DFT results

## Mo3Ir (Pm-3n)
r²SCAN results
a: 4.974 Å
lab value: a = 4.968 Å (diffraction)